Calculated properties

CuO (101) surface (No. 131), film thickness 5.1 Å by PW91 => density of states within about 0.2 eV of the Fermi level 0.708 states/eV per atom
Ir by PBE => density of states within about 0.2 eV of the Fermi level 0.938 states/eV per atom, mean Fermi velocity 7.754 10⁵ m/s
RuCo3Ni2 (110) surface (No. 47), film thickness 6.1 Å by r2SCAN => density of states within about 0.2 eV of the Fermi level 0.990 states/eV per atom, spin polarisation near the Fermi level -43.54 %, largest spin moment on one atom 1.971 μB
W2MoSi6 (C2/m), (001) surface, 4.5 Å film by PBE => density of states within about 0.2 eV of the Fermi level 0.552 states/eV per atom
body-centered cubic Li (110) surface, film thickness 12.1 Å by PBE => density of states within about 0.2 eV of the Fermi level 0.515 states/eV per atom
CuAl6 (100) surface (No. 12), film thickness 11.2 Å by PBE => density of states within about 0.2 eV of the Fermi level 0.399 states/eV per atom
In, (001)-cut slab, thickness ~7 Å, Sn replacing the outermost In atoms by PBE (remark: doubtful) => density of states within about 0.2 eV of the Fermi level 0.298 states/eV per atom
AgCuSn, (001)-cut slab, thickness ~13 Å, Sb replacing the outermost Sn atoms by PBE => density of states within about 0.2 eV of the Fermi level 0.369 states/eV per atom
Fe, (111)-cut slab, thickness ~12 Å, Mo replacing the outermost Fe atoms by PBE (remark: doubtful) => density of states within about 0.2 eV of the Fermi level 0.824 states/eV per atom, spin polarisation near the Fermi level 16.44 %, largest spin moment on one atom 2.364 μB
ordered Hf0.5Ti0.5Si (010) surface (No. 11), film thickness 3.7 Å by PBEsol => density of states within about 0.2 eV of the Fermi level 0.723 states/eV per atom
ordered WGe0.5Si1.5 (No. 38) by PBEsol => density of states within about 0.2 eV of the Fermi level 0.116 states/eV per atom
Ta2O5, (010)-cut slab, thickness ~13 Å, S replacing the outermost O atoms by WC => density of states within about 0.2 eV of the Fermi level 0.279 states/eV per atom
Si3C2Ge (I-4m2), (100) surface, 4.9 Å film by revPBE+D3(BJ) => density of states within about 0.2 eV of the Fermi level 0.305 states/eV per atom
Cu2Sb-type MnAlGe (P4/nmm), (100) surface, 9.6 Å film by PBE => density of states within about 0.2 eV of the Fermi level 0.544 states/eV per atom, spin polarisation near the Fermi level -14.32 %, largest spin moment on one atom 2.607 μB
AgCdIn (Fmmm), (110) surface, 4.7 Å film by LDA (remark: doubtful) => density of states within about 0.2 eV of the Fermi level 0.304 states/eV per atom
NiFe (No. 166) by r2SCAN => density of states within about 0.2 eV of the Fermi level 0.828 states/eV per atom, mean Fermi velocity 3.913 10⁵ m/s, spin polarisation near the Fermi level -67.30 %, largest spin moment on one atom 2.842 μB; vs lab value: NiFe (alloy, Fm-3m): ordered moment 2.6 μB (for Fe, neutron diffuse scattering)
Ni2InBi (Pmn21), (100) surface, 6.0 Å film by optB88-vdW => density of states within about 0.2 eV of the Fermi level 0.765 states/eV per atom
4H-NbSe2 (No. 187), two-dimensional structure, thickness of 2 layers by LDA => density of states within about 0.2 eV of the Fermi level 0.908 states/eV per atom
ordered Zr0.5Ti0.5Se2 (No. 10), two-dimensional structure, thickness of 3 layers by LDA (remark: doubtful) => density of states within about 0.2 eV of the Fermi level 0.200 states/eV per atom
CoNiSi2 (010) surface (No. 26), film thickness 17.3 Å by LDA => density of states within about 0.2 eV of the Fermi level 0.417 states/eV per atom
GaSb (100) surface (No. 119), film thickness 13.6 Å by LDA (VWN) => density of states within about 0.2 eV of the Fermi level 0.438 states/eV per atom
Ti4Al2CN (10-10) surface (No. 164), film thickness 7.9 Å by PBE => density of states within about 0.2 eV of the Fermi level 0.747 states/eV per atom
Li2AuGa (110) surface (No. 216), film thickness 6.5 Å by AM05 => density of states within about 0.2 eV of the Fermi level 0.370 states/eV per atom
ordered TiSi0.5Ge0.5 (No. 12) by PBEsol => density of states within about 0.2 eV of the Fermi level 0.535 states/eV per atom, mean Fermi velocity 3.400 10⁵ m/s